{"compound": "Mo3ReS8", "space_group": "Pm", "system": "+0.8% biaxial strain in the (001) plane", "method": "GFN1-xTB (tight binding)", "remark": "doubtful: it relaxed to a cell whose proportions differ from the given one's by over 8%", "cell volume per atom [Å³/atom]": 18}
{"compound": "YHf2Zr", "space_group": "Pmm2", "system": "+3.6% uniaxial strain along [001]", "method": "PET-MAD-S 1.6 (machine-learned potential)", "cell volume per atom [Å³/atom]": 25}
{"compound": "cubic perovskite CsPbF3", "system": "-1.5% isotropic strain within the (001) plane", "method": "MACE-MPA-0 (machine-learned potential)", "cell volume per atom [Å³/atom]": 23, "measured": "unstrained CsPbF3 (Pm-3m): volume 22.12 Å³/atom (diffraction)"}
{"compound": "Li4CuAsF3", "space_group": "P6/mmm", "method": "PBEsol", "cell volume per atom [Å³/atom]": 13}
{"compound": "L12 Fe3Ni", "space_group": "Pm-3m", "method": "PBE", "remark": "doubtful", "cell volume per atom [Å³/atom]": 12}
{"compound": "Hf3TiO8", "space_group": "Cmmm", "method": "PBEsol", "cell volume per atom [Å³/atom]": 10}
{"compound": "TaNbW5Mo", "space_group": "R3m", "system": "-0.8% isotropic strain within the (0001) plane", "method": "PBEsol", "cell volume per atom [Å³/atom]": 16}
{"compound": "tetragonal PbTiO3", "space_group": "P4mm", "system": "-1% isotropic strain within the (001) plane", "method": "PBE", "cell volume per atom [Å³/atom]": 14, "measured": "unstrained PbTiO3 (P4mm): volume 12.63 Å³/atom (diffraction)"}